Calculations on C$_{\mathrm{P}}$ in CuNa$_2$P [Cmcm] (on 1 of 8 sublattice sites) with AM05 (remark: doubtful: the moment doesn't fit the electron count, so bands are partly filled on this k-mesh) yield a M$_{tot}$ per cell of 0.889 μ_B and a maximum spin magnetic moment on a single atom of 0.316 μ_B. With WC, we obtain for ordered BaTe$_{0.5}$S$_{0.5}$ [P4/mmm] (remark: doubtful: it includes the strain energy of another functional's geometry) an alloy formation enthalpy from the Fm-3m parent compounds BaS and BaTe of 89.89 meV atom⁻¹. With DFT-PBEsol, we obtain for post-perovskite calcium iridate an a of 3.174 Å, a b of 9.677 Å and a cell parameter along the c axis of 7.247 Å. When it is measured, a = 3.136, b = 9.882, c = 7.299 Å (205 K, diffraction, on the paper's own axes). Calculations on HfZrTiSiO8 [P2] with DFT-PBEsol (remark: doubtful) yield a hole eff. mass (directional harmonic avg.) of 2.885 m0. With optB88-vdW, we obtain for TaNb3Cr8 [P3m1] (remark: doubtful: it includes the strain energy of another functional's geometry) an alloy formation enthalpy from the P63/mmc parent compounds TaCr$_2$ and NbCr$_2$ of -0.143 meV atom⁻¹. Calculations on the (11-20) surface of MgGeN2 [P3m1] (6.4 Å film) with RPBE yield an ionization potential of 4.70 eV. With DFT-PBEsol, we obtain for Ga$_{\mathrm{Sn}}$ (site 5 of 7) in Sn$_7$Ge$_3$Si$_2$ [P3m1] (Ga doping level: 14.3%) a computed ε(lowest unoccupied) − ε(highest occupied) of 0.000 eV. With PBE+D3(BJ), we obtain for V$_{\mathrm{Se}}$[0] in TiHfS$_3$Se [P3m1] (supercell of 24 atoms) (remark: doubtful: the moment doesn't fit the electron count, so bands are partly filled on this k-mesh) a M$_{tot}$ per cell of 1.126 μ_B and a maximum spin magnetic moment on a single atom of 0.144 μ_B. With DFT-PBE, we obtain for V$_{\mathrm{O}}$[0] (site 3 of 3) in Nb$_2$SrBaO$_6$ [P4/mmm] (supercell of 30 atoms) a mean outward relaxation of the nearest neighbours around the defect of 0.010 Å and a largest displacement magnitude among host-lattice atoms of 0.052 Å. Calculations on Sn$_2$MgO$_5$ [Cmcm] with MACE-MPA-0 (machine-learned potential) yield a mean atomic volume of 13.4 Å³ per atom. With PET-OMat-S (machine-learned potential), we obtain for NiAg [P4/mmm] a mean atomic volume of 14.1 Å³ per atom. Calculations on the (010) surface plane of Al$_2$GaInP$_4$ [Cm] (film thickness 7.9 Å) with DFT-PBE yield an ionization potential of 5.57 eV. Calculations on Te3Se [Im-3m] with DFT-PBEsol yield a mean atomic volume of 28.8 Å³ per atom. Calculations on CuIr [R-3m] with LDA (VWN) yield a computed band gap of 0.00 eV. Calculations on In2SeS [R3m] with HSE06@PBE yield a computed band gap of 0.97 eV. Calculations on corundum-type titanium sesquioxide with DFT-PBEsol yield an a of 5.044 Å and a cell parameter along the c axis of 13.89 Å. Experimentally, it has a = 5.139, c = 13.659 Å (D5_1). Calculations on Fe2AlGaF10 [C2/m] with DFT-PBE yield a magnetization M of 0.57 μB per atom. Calculations on a free-standing 2D crystal of MoWS$_2$Se$_2$ [Cm] (1 monolayer) with PBE+D3(BJ) yield a mean distance to the closest neighbouring atom of 2.445 Å, an out-of-plane distance between the outermost atoms of 3.548 Å, an a of 3.219 Å and a b of 11.14 Å. With DFT-r2SCAN, we obtain for a slab model of the (010) surface of NiFeB$_2$ (thickness t ≈ 9 Å (ordered-cell indices)) a D(E) averaged from about 0.2 eV below to about 0.2 eV above E$_F$ of 0.373 states/eV per atom. With PBE+D3, we obtain for ZnCdMg$_2$O$_4$ [Amm2] an average electron effective mass of 0.26 m0. Calculations on V$_{\mathrm{Hf}}$[0] (site 2 of 2) in HfC (hafnium monocarbide) [P6$_3$mc] (supercell size: 32 atoms, chemical potential limit: C-rich) with revPBE (remark: doubtful: it includes the strain energy of another functional's geometry) yield a formation energy E$_f$ of 7.39 eV. With DFT (LDA), we obtain for TiNiCdTe$_4$ [R3m] an E$_f$ of -0.24 eV atom⁻¹. Calculations on the (100) surface plane of PtBaSi$_3$ [I4mm] (film thickness 8.8 Å) with WC yield an electron work function of 3.36 eV. With DFT-PBE, we obtain for Mg$_2$GeSe$_4$ [C2] a mean atomic volume of 27.0 Å³ per atom. With r2SCAN+rVV10, we obtain for Ga$_{\mathrm{Ti}}$ (site 3 of 3) in Ti$_3$SrBa$_2$O$_9$ [P4mm] (on 1 of 6 sublattice sites) a substitution energy of 6.14 eV. With PW91, we obtain for Ga$_{\mathrm{Ge}}$ (site 2 of 2) in PbGe$_3$O$_8$ [Immm] (on 1 of 6 sublattice sites) (remark: doubtful) a M$_{tot}$ per cell of 0.376 μ_B and a maximum spin magnetic moment on a single atom of 0.089 μ_B. With PW91, we obtain for the (001) surface plane of SnRh [P2$_1$3] (film thickness 10.2 Å) (remark: doubtful: it includes the strain energy of another functional's geometry) a γ$_{surf}$ of 0.87 J/m². With DFT-PBE, we obtain for the (0001) surface plane of Ru$_3$Mo [P6$_3$/mmc] (film thickness 4.3 Å) (remark: doubtful: it includes the strain energy of another functional's geometry) a γ$_{surf}$ of 2.36 J/m². Calculations on RuCuAl4 [P4/mmm] with MACE-MPA-0 (machine-learned potential) yield an E$_f$ of -0.33 eV atom⁻¹. With RPBE, we obtain for the (001) surface plane of PbMg [C2/m] (film thickness 16.1 Å) an electron work function of 3.80 eV. Calculations on V$_{\mathrm{N}}$[0] (site 4 of 4) in ordered Ge$_{1.5}$Si$_{1.5}$N$_4$ [C2] (supercell of 28 atoms) with DFT-PBE yield a mean outward relaxation of the nearest neighbours around the defect of -0.044 Å and a largest displacement magnitude among host-lattice atoms of 0.134 Å. Calculations on the (11-20) surface of L11 CoPt [R-3m] (4.1 Å film) with MEAM (force field) yield a γ$_{surf}$ of 2.20 J/m².